Simulation summary

Sb2 Se1 Y3 (P-3m1)
functional: HSE12s
D(E) averaged from about 0.4 eV below to about 0.4 eV above EF: 0.263 states/eV per atom

In2 S4 Sc1 (Imma), neutral Sc interstitial, 28 atoms/cell
functional: HSE06
D(E) averaged from about 0.4 eV below to about 0.4 eV above EF: 0.153 states/eV per atom

Nb6IrSn (Pm-3), Sb substituting for Sn, 1 in 4
functional: LAK
D(E) averaged from about 0.4 eV below to about 0.4 eV above EF: 0.959 states/eV per atom

ordered In0.5Al0.5P0.75Sb0.25 (R3m), Sn-on-Sb substitution, 1-in-4 replacement
functional: PBEsol
D(E) averaged from about 0.4 eV below to about 0.4 eV above EF: 0.111 states/eV per atom

C3 Nb2 V2 (R3m), B-on-C substitution (site 1 of 3), 1-in-12 replacement
functional: HISS
D(E) averaged from about 0.4 eV below to about 0.4 eV above EF: 0.371 states/eV per atom

Cr3Si-type V3Ni
functional: optB88-vdW
D(E) averaged from about 0.4 eV below to about 0.4 eV above EF: 1.353 states/eV per atom

Cu4 Ga1 Ge1 (C2/m)
functional: HISS
D(E) averaged from about 0.4 eV below to about 0.4 eV above EF: 0.173 states/eV per atom

LaIrSb (P31m), neutral Sb vacancy, 27-atom cell
functional: BLYP
D(E) averaged from about 0.4 eV below to about 0.4 eV above EF: 0.434 states/eV per atom

majindeite (Mg2Mo3O8), Be-on-Mg substitution (4-fold site), 1-in-4 replacement
functional: PBEsol
remark: doubtful: this method may have relaxed the cell to another structure than the given one
D(E) averaged from about 0.4 eV below to about 0.4 eV above EF: 0.073 states/eV per atom

FeAlSi (I4mm)
functional: PBEsol
D(E) averaged from about 0.4 eV below to about 0.4 eV above EF: 0.400 states/eV per atom
spin polarization P close to the Fermi level: -14.05 %
highest spin moment of any atom: 1.003 μB

ZrNbPd12Sb2 (I4/mmm)
functional: SCAN+rVV10
D(E) averaged from about 0.4 eV below to about 0.4 eV above EF: 0.455 states/eV per atom

Pt6PdSn (P4/mmm), Si substituting for Sn, 1 in 4
functional: PBEsol
D(E) averaged from about 0.4 eV below to about 0.4 eV above EF: 0.990 states/eV per atom

Ag1 Sn5 Sr2 (I4mm)
functional: r2SCAN+SOC
D(E) averaged from about 0.4 eV below to about 0.4 eV above EF: 0.377 states/eV per atom

Mn4 Ti3 V1 (P4/mmm)
functional: OFR2
D(E) averaged from about 0.4 eV below to about 0.4 eV above EF: 1.064 states/eV per atom

Gd1 O4 Pd2 (I41/a)
functional: HSE06
remark: doubtful: the run may have ended in a false, metastable or unconverged electronic or spin state
D(E) averaged from about 0.4 eV below to about 0.4 eV above EF: 0.148 states/eV per atom
spin polarization P close to the Fermi level: 1.57 %

N4 Nb1 Ti3 (Pm-3m), Bi-on-Nb substitution, 1-in-4 replacement
functional: HISS
D(E) averaged from about 0.4 eV below to about 0.4 eV above EF: 0.265 states/eV per atom

Mg9Si5 (P63/m), Al substituting for Si (site 2 of 3), 1 in 10
functional: r²SCAN
D(E) averaged from about 0.4 eV below to about 0.4 eV above EF: 0.187 states/eV per atom

Au1 La2 P4 Pd3 (P-4m2), neutral antisite P on the Au sublattice, 40 atoms/cell
functional: rev-vdW-DF2
D(E) averaged from about 0.4 eV below to about 0.4 eV above EF: 0.364 states/eV per atom

CuAu-type NiPt
functional: PBEsol
D(E) averaged from about 0.4 eV below to about 0.4 eV above EF: 1.503 states/eV per atom
spin polarization P close to the Fermi level: -34.05 %
highest spin moment of any atom: 0.709 μB
experiment: Ni0.5Pt0.5 (alloy, Fm-3m): ordered moment 0.28 μB (for Ni, magnetic diffuse neutron scattering)

In25 Pd18 Tl2 (C2/m), dopants close together
functional: HSE06
D(E) averaged from about 0.4 eV below to about 0.4 eV above EF: 0.227 states/eV per atom

Te6 Zr5 (P-3m1), Hf-on-Zr substitution (site 4 of 4), 1-in-15 replacement
functional: r²SCAN
D(E) averaged from about 0.4 eV below to about 0.4 eV above EF: 0.552 states/eV per atom

Ba2Mg4Sn3Sb (P-4m2), Si substituting for Sb, 1 in 4
functional: HSE12
remark: doubtful
D(E) averaged from about 0.4 eV below to about 0.4 eV above EF: 0.199 states/eV per atom

ordered Ba0.5Sr0.5LaAl2O6 (I4/mmm)
functional: r²SCAN
D(E) averaged from about 0.4 eV below to about 0.4 eV above EF: 0.600 states/eV per atom
excess enthalpy over a mechanical mixture of P4/mmm BaLaAl2O6 and P4/mmm SrLaAl2O6: 3.519 meV/atom

Ge3 Rh6 Si1 Sr1 (P-6m2), neutral C interstitial defect, 33 atoms/cell
functional: mBEEF
D(E) averaged from about 0.4 eV below to about 0.4 eV above EF: 0.371 states/eV per atom

Co1 Ga1 Zr4 (P4/mcc)
functional: SG4
D(E) averaged from about 0.4 eV below to about 0.4 eV above EF: 1.284 states/eV per atom

WNi6Ga (P4/mmm), Al substituting for Ga, 1 in 4
functional: HSE06
D(E) averaged from about 0.4 eV below to about 0.4 eV above EF: 0.525 states/eV per atom

O2 Sc5 (P-1)
functional: MS-B86bl
D(E) averaged from about 0.4 eV below to about 0.4 eV above EF: 0.996 states/eV per atom

Ti3ZnC2 MAX phase, neutral C vacancy, 48 atoms/cell
functional: HSE06
D(E) averaged from about 0.4 eV below to about 0.4 eV above EF: 0.330 states/eV per atom

ordered Mg2PdGa0.5Al0.5 (P-6m2), Pt-on-Pd substitution (next to 3 Al and 8 Mg), 1-in-8 replacement
functional: vdW-DF3-opt2
remark: doubtful
D(E) averaged from about 0.4 eV below to about 0.4 eV above EF: 0.276 states/eV per atom

ordered InSbSe0.5Te2.5 (Cm)
functional: r²SCAN
remark: doubtful: the average over energy may be far from the value at the Fermi level itself, and can even change the other way
D(E) averaged from about 0.4 eV below to about 0.4 eV above EF: 0.146 states/eV per atom

ZrPdAg (P4/nmm)
functional: SOGGA
D(E) averaged from about 0.4 eV below to about 0.4 eV above EF: 0.615 states/eV per atom

Ba3 Ga2 Si2 (Immm), neutral Si vacancy, 35 atoms/cell
functional: PBEsol
D(E) averaged from about 0.4 eV below to about 0.4 eV above EF: 0.576 states/eV per atom